{"formula": "Li4Fe3Cr3Sb2O16", "sg": "Cm", "xc": "r²SCAN+U", "remark": "the magnetic order is undecided", "largest local moment [μ_B]": 3.94, "magnetization [T]": 0.32, "lowest energy among non-FM spin configurations, referenced to FM [meV per magnetic atom]": -37}
{"formula": "Co2MnGe", "sg": "Pmn21, no. 31", "xc": "r²SCAN", "largest local moment [μ_B]": 3.47, "magnetization [T]": 1.61, "abs((N_↑ − N_↓)/(N_↑ + N_↓)) at EF [%]": 29, "lab value": "Co2MnGe (Fm-3m): ordered moment 3.61 μB (for Mn, spin moment, neutron scattering), saturation magnetisation 1.307 T (bulk)"}
{"formula": "NiAs-type MnTe", "xc": "r²SCAN", "largest local moment [μ_B]": 4.38, "magnetization [T]": 0.00, "lowest energy among non-FM spin configurations, referenced to FM [meV per magnetic atom]": -151.1, "lab value": "ordered moment 5 μB (NiAs type, for Mn)"}
{"formula": "MoFe2 Laves phase", "sg": "P63/mmc", "xc": "r²SCAN", "largest local moment [μ_B]": 2.72, "magnetization [T]": 1.60, "abs((N_↑ − N_↓)/(N_↑ + N_↓)) at EF [%]": 0.00, "lowest energy among non-FM spin configurations, referenced to FM [meV per magnetic atom]": 23}
{"formula": "ferberite (FeWO4)", "xc": "r²SCAN+U", "largest local moment [μ_B]": 3.45, "magnetization [T]": 0.00, "lowest energy among non-FM spin configurations, referenced to FM [meV per magnetic atom]": -5, "lab value": "ordered moment 4.75 μB (for Fe, 30 K, neutron powder diffraction)"}
{"formula": "FeSb2", "sg": "Pnnm, no. 58", "xc": "r²SCAN", "largest local moment [μ_B]": 2.16, "magnetization [T]": 0.08, "abs((N_↑ − N_↓)/(N_↑ + N_↓)) at EF [%]": 21, "lowest energy among non-FM spin configurations, referenced to FM [meV per magnetic atom]": -17}
{"formula": "CuSiO3", "sg": "Pmma, no. 51", "xc": "r²SCAN+U", "largest local moment [μ_B]": 0.74, "magnetization [T]": 0.00, "lowest energy among non-FM spin configurations, referenced to FM [meV per magnetic atom]": -2}
{"formula": "Sc3Co2Si3", "sg": "Cmcm, no. 63", "xc": "r²SCAN", "remark": "the magnetic order is undecided", "largest local moment [μ_B]": 0.85, "magnetization [T]": 0.00, "abs((N_↑ − N_↓)/(N_↑ + N_↓)) at EF [%]": 0.00, "lowest energy among non-FM spin configurations, referenced to FM [meV per magnetic atom]": -4}
{"formula": "PrMnRhSi2", "sg": "I-4m2", "xc": "r²SCAN", "remark": "4f moments left out", "largest local moment [μ_B]": 3.39, "magnetization [T]": 0.00, "abs((N_↑ − N_↓)/(N_↑ + N_↓)) at EF [%]": 0.00, "lowest energy among non-FM spin configurations, referenced to FM [meV per magnetic atom]": -72}
{"formula": "Mn8Co", "sg": "I4/mmm", "xc": "r²SCAN", "largest local moment [μ_B]": 3.77, "magnetization [T]": 0.00, "abs((N_↑ − N_↓)/(N_↑ + N_↓)) at EF [%]": 0.00}
{"formula": "InRuO4", "sg": "P2/c, no. 13", "xc": "r²SCAN", "largest local moment [μ_B]": 1.40, "magnetization [T]": 0.00, "lowest energy among non-FM spin configurations, referenced to FM [meV per magnetic atom]": -82}
{"formula": "YCo2Ga3", "sg": "Cmcm", "xc": "r²SCAN", "largest local moment [μ_B]": 0.88, "magnetization [T]": 0.00, "abs((N_↑ − N_↓)/(N_↑ + N_↓)) at EF [%]": 0.00, "lowest energy among non-FM spin configurations, referenced to FM [meV per magnetic atom]": -15}